Simulation summary

Formula, Space group, Case, Method, Remark, Result, lab value
Zn2MgSeTe2, Imm2, -, GGA-PBEsol, -, lowest zone-centre optic mode frequency (negative when imaginary) 53.39 cm-1; Tr(κL)/3 at 300 K 9.565 W m-1 K-1; average κL at 300 K (isotopically pure) 9.833 W m-1 K-1, -
magnesium metagermanate, P21/m, -, r2SCAN+D3(BJ), -, lowest zone-centre optic mode frequency (negative when imaginary) 96.90 cm-1, -
NaGdSe2, R-3m, -2.4% biaxial strain in the (0001) plane, PET-OMat-S (machine-learned potential), -, lowest zone-centre optic mode frequency (negative when imaginary) 106.1 cm-1, -
In4CuNi, P4/mmm, under 1.5 GPa, GGA-PBEsol, -, lowest zone-centre optic mode frequency (negative when imaginary) 77.53 cm-1, -
SnAgSb2, Cmmm, -, LDA, -, lowest zone-centre optic mode frequency (negative when imaginary) 54.88 cm-1, -
CrTi2H2, I4/mmm, -, r²SCAN, -, lowest zone-centre optic mode frequency (negative when imaginary) 190.6 cm-1, -
Sn4MgSe5, R-3m, +1% (0001) biaxial strain, PET-OMat-S (machine-learned potential), -, lowest zone-centre optic mode frequency (negative when imaginary) 11.44 cm-1, -
PbAu5, R32, -, GGA-PBEsol, -, lowest zone-centre optic mode frequency (negative when imaginary) 29.09 cm-1, -
NbTiSi2As2, P4mm, -, GGA-PBEsol, -, lowest zone-centre optic mode frequency (negative when imaginary) 123.4 cm-1; basal-plane ρe-ph at 300 K 17.75 μΩ·cm; c-axis ρe-ph at 300 K 67.67 μΩ·cm; λep 0.283; mean free path of electrons at 300 K 9.285 nm, -
PbTi3B, Pm-3m, -, r²SCAN, -, lowest zone-centre optic mode frequency (negative when imaginary) 136.1 cm-1, -
pyrochlore lutetium titanate, Fd-3m, "under biaxial strain of +1% in the (001) plane, other dimensions fixed", GGA-PBEsol, -, lowest zone-centre optic mode frequency (negative when imaginary) -64.51 cm-1; mean electronic dielectric constant ε∞ 6.099; directionally averaged long-wavelength refractive index 2.470; signed birefringence (nε − nω) -0.009, -
YFI2, P63/mmc, "under biaxial strain of +3% in the (11-20) plane, other dimensions fixed", rVV10, -, lowest zone-centre optic mode frequency (negative when imaginary) 11.18 cm-1, -
FeRuRhGe, F-43m, -, GGA-PBEsol, -, lowest zone-centre optic mode frequency (negative when imaginary) 192.7 cm-1, -
ZnMgP, C2/m, -, r²SCAN, -, lowest zone-centre optic mode frequency (negative when imaginary) 88.90 cm-1, -
HfCaNa2Te4, P2/m, -0.8% (001) biaxial strain, GGA-PBEsol, -, lowest zone-centre optic mode frequency (negative when imaginary) 45.64 cm-1, -
RhLiRb2Br6, P-3m1, +2% strain applied along the [11-20] axis, GGA-PBEsol, -, lowest zone-centre optic mode frequency (negative when imaginary) 21.45 cm-1; mean electronic dielectric constant ε∞ 3.736; directionally averaged long-wavelength refractive index 1.933, -
PbCdSr2S4, P2/m, -, r²SCAN, -, lowest zone-centre optic mode frequency (negative when imaginary) 45.57 cm-1; mean electronic dielectric constant ε∞ 6.080; directionally averaged long-wavelength refractive index 2.466, -
MoV, P4/nmm, -, optPBE-vdW, -, lowest zone-centre optic mode frequency (negative when imaginary) 148.1 cm-1, -
AlAgCs2Cl6, Fm-3m, -, GGA-PBEsol, -, lowest zone-centre optic mode frequency (negative when imaginary) 54.04 cm-1; mean electronic dielectric constant ε∞ 3.562; directionally averaged long-wavelength refractive index 1.887; signed birefringence (nε − nω) 0.000, -
Mo2V5, I4/mmm, under 5 GPa, PET-OMAD-S (machine-learned potential), -, lowest zone-centre optic mode frequency (negative when imaginary) 55.08 cm-1, -
SnAu2STe2, P3m1, -, PET-MAD-S 1.6 (machine-learned potential), -, lowest zone-centre optic mode frequency (negative when imaginary) -101.3 cm-1, -
vanadium aluminum carbide MAX phase, P63/mmc, +3% strain applied along the [1-100] axis, PET-MAD-S 1.6 (machine-learned potential), -, lowest zone-centre optic mode frequency (negative when imaginary) 105.6 cm-1, -
TiPH, F-43m, -, r²SCAN, doubtful, lowest zone-centre optic mode frequency (negative when imaginary) -501.8 cm-1, -
Cu3AuPd2, P4/mmm, -, PET-OMAD-S (machine-learned potential), -, lowest zone-centre optic mode frequency (negative when imaginary) 89.94 cm-1, -
A15 SnMo3, -, -, HISS, -, lowest zone-centre optic mode frequency (negative when imaginary) 111.1 cm-1, -
ZnAu2Mg, P4/mmm, -, GGA-PBEsol, -, lowest zone-centre optic mode frequency (negative when imaginary) 57.83 cm-1; basal-plane ρe-ph at 300 K 7.327 μΩ·cm; c-axis ρe-ph at 300 K 7.371 μΩ·cm; λep 0.455; mean free path of electrons at 300 K 13.47 nm, -
anatase titanium dioxide, -, "[100], [001] shear strain component = +3%", GGA-PBEsol, -, lowest zone-centre optic mode frequency (negative when imaginary) 134.3 cm-1; κ_lat ⊥ c at 300 K 10.37 W m-1 K-1, "TiO2 (I41/amd): thermal conductivity 13.9 W/(m K) (film, 345 nm, in the basal plane, 295 K, beam-offset time-domain thermoreflectance)"
InYO2S, P4mm, -, PET-OMAD-S (machine-learned potential), -, lowest zone-centre optic mode frequency (negative when imaginary) 120.8 cm-1; Tr(κL)/3 at 300 K 10.43 W m-1 K-1; κ_lat ⊥ c at 300 K 12.33 W m-1 K-1; lattice contribution to the c-axis thermal conductivity at 300 K 6.630 W m-1 K-1; average κL at 300 K (isotopically pure) 10.46 W m-1 K-1, -
Ti2MgO4, Fd-3m, -, vdW-DF-C09, -, lowest zone-centre optic mode frequency (negative when imaginary) 166.0 cm-1, -
tetragonal silicon disulfide, -, -1.6% (001) biaxial strain, GGA-PBEsol, -, lowest zone-centre optic mode frequency (negative when imaginary) 118.1 cm-1; Tr(κL)/3 at 300 K 10.76 W m-1 K-1; κ_lat ⊥ c at 300 K 9.466 W m-1 K-1; lattice contribution to the c-axis thermal conductivity at 300 K 13.33 W m-1 K-1; average κL at 300 K (isotopically pure) 10.93 W m-1 K-1, -
KRb5O2Te, P4/mmm, -, SevenNet-l3i5 (machine-learned potential), -, lowest zone-centre optic mode frequency (negative when imaginary) 37.43 cm-1, -
AlKRb2F6, P-3m1, -, HSE06, -, lowest zone-centre optic mode frequency (negative when imaginary) -36.89 cm-1, -